rev-vdW-DF2 run on P4S5 in P21/m, +1.8% shear strain between [100] and [010] finished: energy relative to the unstrained cell = 0.253 meV/atom, shear stress = 0.199 GPa
GGA-PBE run on CdPbSeTe in Pmm2, #25, fixed CdHgSeTe cell finished: mean distance to the nearest neighbour = 2.695 Å, mean distance from the Pb site to its 4 nearest neighbours = 2.923 Å
PET-MAD-S 1.6 (machine-learned potential) run on ZrNbCN in P4/mmm, #123 (remark: without LO-TO splitting) finished: highest zone-center phonon = 569 cm⁻¹
RPBE run on wurtzite InP, [0001] axis strained by +3.6%, remaining dimensions unchanged finished: calculated band gap = 0.5 eV; vs expt.: InP (P63mc): band gap 1.42 eV (nanostructure, 300 K, photoluminescence)
GGA-PBE run on TiNiAl in P3m1 finished: formation energy = -0.2 eV per atom
r²SCAN run on ScGaO3 in R32, #155 finished: bulk modulus = 209 GPa
PW91 run on KMgSb in P4/nmm, #129 finished: calculated band gap = 1.4 eV
GGA-PBEsol run on Cu3Ag3Sn2 in Pm, #6 finished: mean distance from the Cu site to its first shell of neighbours = 2.612 Å
GGA-PBE run on Ta2NbMoC4 in Cm, #8 finished: formation energy = -0.5 eV per atom
GGA-PBE run on HfGeSi in Fdd2, #43, fixed TiGeSi cell finished: mean distance to the nearest neighbour = 2.580 Å, mean distance from the Hf site to its 10 nearest neighbours = 2.748 Å
GGA-PBE run on Ge5C3 in Amm2, #38, P = 15 GPa finished: volume = 13 Å³ per atom
vdW-DF-cx run on CoPd2Ni3 in Amm2, -3.6% biaxial strain in the (001) plane, other dimensions held finished: calculated band gap = 0.0 eV
PW91 run on AuGaAlSb3 in Imm2 finished: volume = 31 Å³ per atom
r²SCAN run on MoCo in Pm-3m, #221 finished: volume = 13 Å³ per atom
GGA-PBEsol run on KPbIClBr in Pmmm finished: volume = 41 Å³ per atom
GGA-PBEsol run on Cu3NiAl4 in R3, #146 finished: volume = 13 Å³ per atom